hybrid DFT (HSE06) predicts that As1 Cl6 Li2 Rb1 in R-3, #148 has an electron effective mass of 1.08 electron masses.
PBEsol+DMFT predicts that Ag3 Au4 Pd1 in I4/mmm, #139 ((001) plane strained biaxially by +2.4%, remaining dimensions unchanged) has a largest lasting moment of a d shell in the paramagnet of 0.006 μB, a largest instantaneous moment of a d shell of 0.590 μB and a mass enhancement of the quasiparticles of 1.006.
r2SCAN+rVV10 predicts that Sc4Pt3In in R-3m has a density of states within about 0.2 eV of the Fermi level of 0.555 states/eV per atom.
EAM (force field) gives Ag4 Co1 Cu3 in P3m1, #156 a bulk modulus of 119 GPa.
hybrid DFT (HSE06) predicts that Cu2 Ge1 S3 Te1 Zn1 in P1, #1 has a calculated smallest direct gap of 1.022 eV.
PET-OMAD-S (machine-learned potential) predicts that As2 Bi2 Hf3 Ta1 in P3m1, #156 (keeping the Hf₃ZrBi₂As₂ lattice) has a shear modulus (Hill average) of 45.67 GPa, a Young's modulus (Hill average) of 119.4 GPa, an elastic constant C11 of 137.9 GPa, an elastic constant C12 of 73.51 GPa, an elastic constant C13 of 90.94 GPa and an elastic constant C33 of 145.7 GPa.
r2SCAN+D4 predicts that C₆H₅IN₂ in P-1, #2 has a lowest optical phonon at the zone centre (negative if imaginary) of 29.99 cm⁻¹, a mean electronic relative permittivity of 3.422 and a long-wavelength refractive index (mean over directions) of 1.850.
DFT (PBEsol) predicts that ordered Ta₀.₅Nb₀.₅Pd₂ in Cmmm, #65 has a formation energy of -0.4 eV per atom.
DFT (PBEsol) predicts that Co2 Fe5 Pd1 in I-4m2, #119 (biaxial ε_∥ = +1.5%, (001) plane) has a strain normal to the (001) plane of -2.187 %.
DFT (PBEsol) predicts that double perovskite Ca₂LaNbO₆ (under uniaxial strain of +1% in the [001] direction) has a volume of 14 Å³ per atom.
DFT (PBEsol) gives Cd1 Pb2 S5 Sn2 in R3m, #160 a density of 6.486 g/cm³, a mean distance to the nearest neighbour of 2.844 Å, a lattice constant a of 4.067 Å, a lattice constant c of 49.58 Å and a mean distance from the Cd site to its 6 nearest neighbours of 2.752 Å.
MACE-MPA-0+D3(BJ) (machine-learned potential) gives wurtzite-stannite MgCu₂SiS₄ (biaxial ε_∥ = +1.5%, (100) plane) a volume of 19 Å³ per atom. Experimentally, unstrained MgCu2SiS4 (Pmn21) has a volume of 18.83 Å³/atom (293 K, diffraction).